When Ca2MgSnN (space group P4/mmm, No. 123) is calculated with r2SCAN+rVV10, the formation energy is -0.86 eV per atom.
We ran r2SCAN+rVV10 on BaMnSb2 (space group I4/mmm) and found that its largest atom-resolved magnetic moment is 4.16 Bohr magnetons, its saturation magnetic polarisation Js is 0.00 T, its magnitude of the spin polarisation of the Fermi-level density of states is 0.0 % and its energy of the lowest non-ferromagnetic order relative to the ferromagnetic state is -319 meV per magnetic atom. Experiment gives it an ordered moment of 3.95 μB (for Mn, at 4 K, by neutron diffraction, on a single crystal).
We ran r2SCAN+rVV10 on GaSiI3 (space group P21/m, No. 11) and found that its formation energy is -0.35 eV per atom.
When Cs2TlTaS4 (space group Cmc21) is calculated with r²SCAN, the calculated electronic band gap is 3.01 eV.
When AgBiTe2 (space group R-3m, No. 166) is calculated with r2SCAN+D4, the formation energy is -0.19 eV per atom.
We ran r²SCAN on Tl2PdSe2 (space group Pbam) and found that its modulus of rigidity is 10 GPa and its Young's modulus is 26 GPa.
When LuFe3Co2 (space group P6/mmm, No. 191) is calculated with PBE, the theoretical density is 9.06 g/cc, the energy above the convex hull of competing phases is 43 meV/atom, the cohesive energy of the solid is 4.93 eV per atom and the Fermi-level density of states is 0.99 per eV per atom.
When Nb4Fe3 (space group P6/mmm) is calculated with r²SCAN, the theoretical density is 8.42 g/cc, the energy above the convex hull of competing phases is 20 meV/atom, the cohesive energy of the solid is 5.68 eV per atom and the Fermi-level density of states is 0.91 per eV per atom.